D022 TaAl3 in I4/mmm was studied in DFT-r2SCAN, where its volume equals 16 Å³ per atom. Experiment gives it a volume of 15.75 Å³/atom (293 K, diffraction).